NaHgPO<sub>4</sub> (#63); DFT-HSE06; calculated min. direct gap 3.64 eV
cubic Sc<sub>2</sub>O<sub>3</sub>; DFT-r2SCAN; calculated min. direct gap 4.44 eV; vs experiment: band gap 5.7 eV
MgScO(BO3) (Pmc21); DFT-HSE06; calculated min. direct gap 5.36 eV
PtAs<sub>2</sub> (#15); DFT-HSE06; calculated min. direct gap 1.49 eV; ρ 9.56 g/cm3; signed distance to the hull of all other phases (positive above) 153 meV atom⁻¹; vs experiment: PtAs2 (sperrylite, Pa-3): density 10.58 g/cm³ (natural crystal)
GaAl<sub>3</sub>N<sub>4</sub> (#6); DFT-HSE06; calculated min. direct gap 4.93 eV; vs experiment: Al0.75Ga0.25N (alloy, wurtzite, P63mc): band gap 5.25 eV (film, 300 K, deep-UV photoluminescence)
Zn<sub>2</sub>SnSiN<sub>4</sub> (#31); DFT-HSE06; calculated min. direct gap 2.59 eV; ρ 5.90 g/cm3; signed distance to the hull of all other phases (positive above) 34 meV atom⁻¹
Li<sub>4</sub>Ni<sub>3</sub>Ti<sub>3</sub>Sb<sub>2</sub>O<sub>16</sub> (#12); r2SCAN+U; calculated min. direct gap 1.02 eV
SrBr<sub>2</sub>·H<sub>2</sub>O (#62); DFT-HSE06; calculated min. direct gap 5.62 eV
Li<sub>4</sub>B<sub>2</sub>O<sub>5</sub> (#15); DFT-HSE06; calculated min. direct gap 6.91 eV
RbSnS<sub>3</sub> (#2); DFT-HSE06; calculated min. direct gap 2.76 eV; calculated E<sub>g</sub>^SOC 2.51 eV
Ba2CuF6 (Cmce); PBE0; calculated min. direct gap 5.73 eV; ρ 5.39 g/cm3; signed distance to the hull of all other phases (positive above) 7 meV atom⁻¹
Ca2MoO5 (C2); DFT-HSE06; calculated min. direct gap 4.49 eV
LiGeCl<sub>3</sub> (#161); DFT-HSE06; calculated min. direct gap 4.93 eV
Mn<sub>3</sub>Nb<sub>6</sub>O<sub>11</sub> (#164); DFT-HSE06; calculated min. direct gap 1.67 eV
MgSc<sub>6</sub>Si<sub>2</sub>Se<sub>14</sub> (#143); DFT-HSE06; calculated min. direct gap 2.15 eV
SrIr<sub>2</sub>P<sub>2</sub> (#154); DFT-HSE06; calculated min. direct gap 0.62 eV